Calculated properties

Sn2STe (R-3m), at 2 GPa by r2SCAN+rVV10 -> V/N 27 Å³/atom
CuAsSe (Pnma) by BEEF-vdW -> V/N 23 Å³/atom [measured: CuAsSe (Pbcn): volume 21.29 Å³/atom (diffraction)]
LiZrRhSn (F-43m) by HSE06 -> V/N 16 Å³/atom
Pb4CdS5 (I4/m) by PET-OMat-S (machine-learned potential) -> V/N 26 Å³/atom
RhCu2Al3 (P4/mmm) by PBEsol -> V/N 13 Å³/atom
RuGa2 (Fddd) by PBEsol -> V/N 14 Å³/atom
LaYMo2N6 (Amm2) by r2SCAN -> V/N 14 Å³/atom
CdSiBi2 (I-42d), -2% uniaxial strain parallel to [100] by PBEsol -> V/N 33 Å³/atom
α-PbBiVO5, at 10 GPa by PBEsol -> V/N 13 Å³/atom
Ca4AuCu (I422), +2% biaxial strain in the (001) plane by r2SCAN+SOC -> V/N 30 Å³/atom
KNa3Se2 (P-4m2) by AM05 -> V/N 30 Å³/atom
ferroelectric LiTaO3 (R3c), at 15 GPa by PBEsol -> V/N 10 Å³/atom [measured: LiTaO3 (R3c) at ambient pressure: volume 10.56 Å³/atom (diffraction)]
HfZrW4 (F-43m) by optB88-vdW -> V/N 19 Å³/atom
TiSiO4 (I-4), (001) biaxial strain, ε = +2% by SevenNet-0 (machine-learned potential) -> V/N 21 Å³/atom
TiVN2 (C2/m) by r2SCAN -> V/N 9 Å³/atom
TiIrPtNi (Pmmm) by r2SCAN -> V/N 14 Å³/atom
In2GaP3 (P3m1), (0001) biaxial strain, ε = -0.75% by GFN1-xTB (tight binding) -> V/N 25 Å³/atom
Zr4InC2Se (P-6m2) by vdW-DF3-opt1 -> V/N 17 Å³/atom
CrMoPd8 (P4/m) by PET-OMat-S (machine-learned potential) (remark: not the ground state) -> V/N 15 Å³/atom
SnSi3Ge4 (P3m1), at 1 GPa by optB88-vdW -> V/N 24 Å³/atom
ScBiS3 (R3c), -0.8% uniaxial strain parallel to [1-100] by PET-OMAD-S (machine-learned potential) -> V/N 23 Å³/atom
chalcopyrite AgGaSe2 (I-42d) by HSE06 -> V/N 25 Å³/atom [measured: volume 24.42 Å³/atom (diffraction)]
InAlS2 (Ima2) by r2SCAN -> V/N 24 Å³/atom
Ti5Ta (P-62m) by PBEsol -> V/N 17 Å³/atom
In3GaAl2As6 (P3m1) by PBEsol -> V/N 25 Å³/atom
Ba2SnS4 (P21/m) by r2SCAN -> V/N 30 Å³/atom [measured: Ba2SnS4 (Pna21): volume 29.54 Å³/atom (diffraction)]
BaMnGa2Ge (P4/mmm), (100) biaxial strain, ε = +1.2% by MACE-MPA-0 (machine-learned potential) -> V/N 23 Å³/atom
LiCuInAlSe4 (I-4) by WC -> V/N 24 Å³/atom
CuHg2GaSe3S (Cm) by HSE06 -> V/N 25 Å³/atom
Cs3AgMoWO8 (P3m1) by PET-OMat-S (machine-learned potential) -> V/N 22 Å³/atom
rutile-type WO2, (100) biaxial strain, ε = +0.5% by WC -> V/N 11 Å³/atom [measured: unstrained WO2 (P21/c): volume 11.09 Å³/atom (diffraction)]
GdZnAsO (R-3m) by SevenNet-0 (machine-learned potential) -> V/N 18 Å³/atom